Computed values

PBE predicts that VO2(R) has a volume of 9.9 Å³ per atom. In experiments on it, the volume is 9.77 Å³/atom (diffraction).
rSCAN predicts that HgSiNP [No. 156] has a volume of 17.3 Å³ per atom.
PET-OMat-S (machine-learned potential) predicts that NbMoN2 [No. 164] (+1.6% biaxial strain parallel to (0001)) has a volume of 10.8 Å³ per atom.
RPBE+D3 gives SnMgO2 [No. 99] (at p = 8 GPa) a volume of 14.4 Å³ per atom.
PBEsol gives FeCo4Ni3 [P-4m2] a volume of 10.5 Å³ per atom.
LDA gives SnHfO3 [No. 148] a volume of 16.3 Å³ per atom.
GFN1-xTB (tight binding) gives Ti2CN [No. 166] (-1% biaxial strain parallel to (0001)) a volume of 9.4 Å³ per atom.
PBEsol predicts that SnGeSe2 [R-3m] has a volume of 23.8 Å³ per atom.
PBE gives PbZrO2Se [No. 123] (at p = 12 GPa) a volume of 17.5 Å³ per atom.
PBE predicts that NbMo2 [No. 69] has a volume of 16.5 Å³ per atom.
PET-OMat-S (machine-learned potential) gives BaMg14Ga [No. 38] (-1% biaxial strain parallel to (010)) a volume of 24.4 Å³ per atom.
PET-OMAD-S (machine-learned potential) gives Sn5Si7 [No. 156] (-1.6% biaxial strain parallel to (10-10)) a volume of 25.1 Å³ per atom.
PET-OMat-S (machine-learned potential) gives ordered Cd0.5Zn0.5Te [No. 115] a volume of 32.8 Å³ per atom.
PBE+D3(BJ) predicts that Al2TeSe [P-6m2] has a volume of 27.4 Å³ per atom.
Tersoff (force field) gives GeSi3 [P-6m2] (-0.75% biaxial strain in the (11-20) plane) a volume of 20.4 Å³ per atom.
PW91 predicts that body-centered cubic Na has a volume of 36.5 Å³ per atom. As measured, it has a volume of 37.71 Å³/atom (5 K, diffraction).